Simulation summary

1. Ag$_2$Cl$_3$Na in I4/mmm: PBEsol (remark: without LO-TO splitting) top optical phonon 198 cm⁻¹
2. AuHfTi in P4/nmm: HISS+SOC calculated band gap 0.00 eV
3. AlIn$_3$P$_2$Sb$_2$ in Pmm2: rSCAN volume 28.7 Å³ per atom
4. Be$_2$Br$_5$ClCs$_2$ in Cm: PBEsol static permittivity 5.7
5. CaK$_2$Mg$_2$Te$_4$ in C2/m: r²SCAN static permittivity 9.6
6. CHfInSc$_2$ in P4/mmm, +1% uniaxial strain along [110]: vdW-DF-cx density of states within about 0.2 eV of the Fermi level 0.409 states/eV per atom, energy relative to the unstrained cell 1.172 meV/atom, uniaxial stress, positive in tension 2.022 GPa
7. Al$_2$As$_4$In$_4$NSb in Pm, +1% uniaxial strain along [100]: PET-MAD-S 1.6 (machine-learned potential) volume 25.0 Å³ per atom
8. Al$_2$In$_2$O$_8$Sn in C2/m: MS0 (remark: doubtful: it includes the strain energy of another functional's geometry) energy of mixing from In4SnO8 and Al4SnO8 in the C2/m structure -32.63 meV/atom
9. MoNb$_2$W in F-43m: MS-PBEl volume 16.6 Å³ per atom
10. AgInNi in F-43m: PBEsol energy of formation 0.11 eV per atom
11. Cs2TiBr5I in I4mm, +0.5% biaxial strain in the (110) plane: PET-MAD-S 1.6 (machine-learned potential) volume 36.5 Å³ per atom
12. Se$_3$Tl$_2$ in C2/c: HSE06 calculated band gap 0.00 eV
13. CsRb2KS2 in P-4m2, +3.6% uniaxial strain along [100], other dimensions held: HSE06 calculated band gap 2.78 eV
14. GaNbO$_4$ in I-4, -1% uniaxial strain along [110]: LDA volume 24.8 Å³ per atom [experimental value: unstrained GaNbO4 (C2): volume = 12.59 Å³/atom (diffraction)]
15. FrOsF6 in R-3m, +1% biaxial strain in the (10-10) plane: r²SCAN (remark: without LO-TO splitting) top optical phonon 675 cm⁻¹
16. GaAlPSb in Pmm2: sX-LDA calculated band gap 0.65 eV
17. WRh2Al3 in P4/mmm: r²SCAN energy of formation -0.70 eV per atom
18. Ge$_2$Sn in P-3m1, -1% biaxial strain in the (0001) plane: HSE12 calculated band gap 0.00 eV
19. SrSc2O4 in C2/m: r2SCAN+D3(BJ) density 4.114 g/cm³, mean distance to the nearest neighbour 2.051 Å, lattice constant a 19.90 Å, lattice constant b 3.459 Å, lattice constant c 5.665 Å, β of the conventional cell 90.29 ° [experimental value: SrSc2O4 (Pnma): density = 4.59 g/cm³]
20. LaPd2Ga in R-3m: MACE-MPA-0 (machine-learned potential) shear modulus (Hill average) 26.57 GPa, Young's modulus (Hill average) 71.53 GPa, elastic constant C11 126.1 GPa, elastic constant C12 63.32 GPa, elastic constant C13 55.49 GPa, elastic constant C33 102.2 GPa
21. Cd$_2$Hg$_5$Te$_7$ in R3m: MACE-MPA-0 (machine-learned potential) volume 37.0 Å³ per atom
22. Au$_2$MgYZn$_2$ in P-3m1: AM05 energy of formation -0.55 eV per atom
23. CdHgSe$_4$Zn$_2$ in Cm, +1% uniaxial strain along [100]: r²SCAN (remark: without LO-TO splitting) top optical phonon 207 cm⁻¹
24. CdFr$_2$H$_4$ in I4/mmm, on the lattice of Fr2MgH4: r²SCAN lowest optical phonon at the zone centre (negative if imaginary) 22.51 cm⁻¹, mean electronic relative permittivity 4.459, long-wavelength refractive index (mean over directions) 2.112, birefringence (extraordinary less ordinary index) -0.166
25. BaBiCuSe$_3$ in P2$_1$/m: r²SCAN mean electron mass 0.31 electron masses
26. Ba2LiAgP2 in C2/m: MACE-MPA-0 (machine-learned potential) shear modulus (Hill average) 28.05 GPa, Young's modulus (Hill average) 70.25 GPa, highest zone-centre vibration of the computed cell 322.7 cm⁻¹, energy of mixing from BaAgP and BaLiP in the P63/mmc structure -2.118 meV/atom, Poisson's ratio (Hill average) 0.252, longitudinal speed of sound in a polycrystal 4.193 km/s
27. Br$_4$CsI$_2$KTe in I-4m2: LAK volume 39.6 Å³ per atom
28. Ag2ZnSiSTe3 in Cm: PBEsol+U volume 26.5 Å³ per atom
29. BrLaTe in P4/nmm, on the lattice of LaTeCl: r²SCAN (remark: without LO-TO splitting) top optical phonon 191 cm⁻¹
30. SnTeTi in P4/nmm: r²SCAN (remark: doubtful) resistivity from phonons at 300 K (in the basal plane) 42.71 μΩ cm, resistivity from phonons at 300 K (along c) 475.9 μΩ cm, electron-phonon coupling constant λ 0.150, electrons' mean free path at 300 K 6.917 nm
31. Hg₃SSeTe in Imm2: r²SCAN density 7.697 g/cm³, mean distance to the nearest neighbour 2.665 Å, lattice constant a 4.425 Å, lattice constant b 4.425 Å, lattice constant c 18.52 Å, mean distance from the Hg site to its 4 nearest neighbours 2.700 Å
32. Ti2Pt2GeSi in R3m, -2% biaxial strain in the (0001) plane: r²SCAN energy relative to the unstrained cell 14.46 meV/atom, mean in-plane stress, positive in tension -6.872 GPa